- monoclinic PbSiGe₂ in C2/m: r²SCAN mean distance from the Pb site to its 4 nearest neighbours 2.705 Å
- tetragonal V-Nb-Rh compound VNbRh₆ in P4/mmm: PET-MAD-S 1.6 (machine-learned potential) lowest optical phonon at the zone centre (negative if imaginary) 114.5 cm⁻¹
- rhombohedral Ti-Zn-Ga compound TiZn₃Ga₃ in R3̄m: HSE density of states within about 0.2 eV of the Fermi level 0.233 states/eV per atom
- MoNbAl2 in P4/mmm, on the lattice of TiNbAl2: LDA (remark: doubtful) mean Fermi velocity 4.868 10⁵ m/s
- tetragonal CuIn₃Sb₂Te₂ in P4̄m2: r²SCAN (remark: without LO-TO splitting) top optical phonon 184 cm⁻¹
- orthorhombic W-Mo-Ru-Ag compound W₂Mo₄RuAg in Pmmm: r²SCAN density 12.78 g/cm³, mean distance to the nearest neighbour 2.518 Å, lattice constant a 4.961 Å, lattice constant b 4.994 Å, lattice constant c 5.039 Å, mean distance from the Ag site to its 12 nearest neighbours 2.810 Å
- rhombohedral magnesium lead sulfide (Mg₃Pb₄S₇) in R3̄m, uniaxial [0001] strain of +1.5%: PET-MAD-S 1.6 (machine-learned potential) (remark: without LO-TO splitting) top optical phonon 331 cm⁻¹
- W2MoPt in P4/mmm: r²SCAN resistivity times mean free path, ρλ (along c) 6.655 10⁻¹⁶ Ω m²
- cubic Al-Sc-Zn compound Al₂ScZn in F4̄3m, lattice fixed to that of Mg₂ScZn: WC (remark: doubtful) density of states within about 0.2 eV of the Fermi level 0.761 states/eV per atom, mean Fermi velocity 5.751 10⁵ m/s
- triclinic Au₄Se₄BrCl₃ in P1: rVV10 bulk modulus 23 GPa
- tetragonal ordered Rb₀.₅K₁.₅O in P4̄m2: r²SCAN volume 23 Å³ per atom
- orthorhombic V-Cr-Pt compound VCrPt₄ in Pmmm: GGA-PBEsol energy of formation -0.4 eV per atom
- tetragonal Ti-Au-Ag compound Ti₄AuAg in P4/mmm: GGA-PBEsol lowest optical phonon at the zone centre (negative if imaginary) 73.26 cm⁻¹, resistivity from phonons at 300 K (in the basal plane) 44.36 μΩ cm, resistivity from phonons at 300 K (along c) 40.97 μΩ cm, electron-phonon coupling constant λ 0.639, electrons' mean free path at 300 K 4.884 nm
- tetragonal V-Au compound VAu₂ in I4/mmm: HSE (remark: not the ground state) net moment 0.9 μB per atom
- double perovskite Sr₂AlNbO₆, -1% (110) biaxial strain: LDA volume 11 Å³ per atom
- tetragonal InHCl in I4/mmm, under 2 GPa: HSE lattice constant a 4.161 Å, longest distance from Cl to its first shell of neighbours 3.072 Å
- tetragonal rubidium potassium rhenium oxide (RbK₂ReO₄) in I4̄: GGA-PBEsol elastic constant C13 22.96 GPa, elastic constant C33 27.82 GPa, elastic constant C44 13.24 GPa, Poisson's ratio (Hill average) 0.303, longitudinal speed of sound in a polycrystal 3.384 km/s, transverse speed of sound in a polycrystal 1.798 km/s
- hexagonal Ca₂NI in P6₃/mmc, under 0.5 GPa: GGA-PBEsol static permittivity 15
- rhombohedral barium germanide (BaGe₂) in R3̄m: MACE-MPA-0 (machine-learned potential) volume 30 Å³ per atom [experimental value: BaGe2 (I41/amd): volume 27.93 Å³/atom (diffraction)]
- monoclinic K₂CdSiS₃Te in Cm, lattice fixed to that of Ag₂CdSiS₃Te: PET-MAD-S 1.6 (machine-learned potential) lowest optical phonon at the zone centre (negative if imaginary) -39.48 cm⁻¹
- hexagonal Ba-La-Zn compound BaLaZn₄ in P6/mmm: MACE-MPA-0 (machine-learned potential) energy of formation -0.3 eV per atom
- monoclinic HgCN₂ in P2₁/c, +3% (010) biaxial strain: r²SCAN+rVV10 longest distance from C to its first shell of neighbours 1.287 Å, strain normal to the (010) plane -2.304 %
- rhombohedral Pt-Ag-Cu compound PtAgCu₃ in R3m: r²SCAN energy of formation 0.0 eV per atom
- trigonal Au-In-Sn-Bi compound AuIn₂SnBi in P3m1: GGA-PBEsol lowest optical phonon at the zone centre (negative if imaginary) 50.90 cm⁻¹
- tetragonal ordered In₀.₄Al₀.₆As in I4̄m2, lattice fixed to that of Ga₂Al₃As₅: GGA-PBEsol calculated band gap 1.0 eV
- hexagonal Sc-Zr-Cu-Ga compound ScZrCu₄Ga₂ in P6̄m2: MACE-MPA-0 (machine-learned potential) shear modulus (Hill average) 54.25 GPa, Young's modulus (Hill average) 141.1 GPa, elastic constant C11 194.4 GPa, elastic constant C12 101.0 GPa, elastic constant C13 66.63 GPa, elastic constant C33 203.3 GPa
- monoclinic ordered Mg₀.₂₅Hg₀.₇₅S in C2/m: r²SCAN+rVV10+SOC energy of formation -0.6 eV per atom
- Ruddlesden-Popper Ba₂ZrO₄, -4.5% (001) biaxial strain: r²SCAN (remark: without LO-TO splitting) top optical phonon 673 cm⁻¹
- orthorhombic scandium yttrium aluminum nitride (Sc₂Y₃AlN₆) in Cmmm: GGA-PBEsol (remark: without LO-TO splitting) top optical phonon 586 cm⁻¹
- tetragonal barium tantalum phosphide (BaTa₂P₂) in I4/mmm: GGA-PBEsol energy of formation -0.8 eV per atom
- rhombohedral indium nitride (InN) in R3m: r²SCAN+D3(BJ) energy of formation -0.1 eV per atom [experimental value: InN (P63mc): formation enthalpy -4.8 kcal/mol (298 K)]
- NaInGeO4 in I-4: r²SCAN+rVV10 (remark: doubtful) hole mass (harmonic mean over directions) 4.671 m_e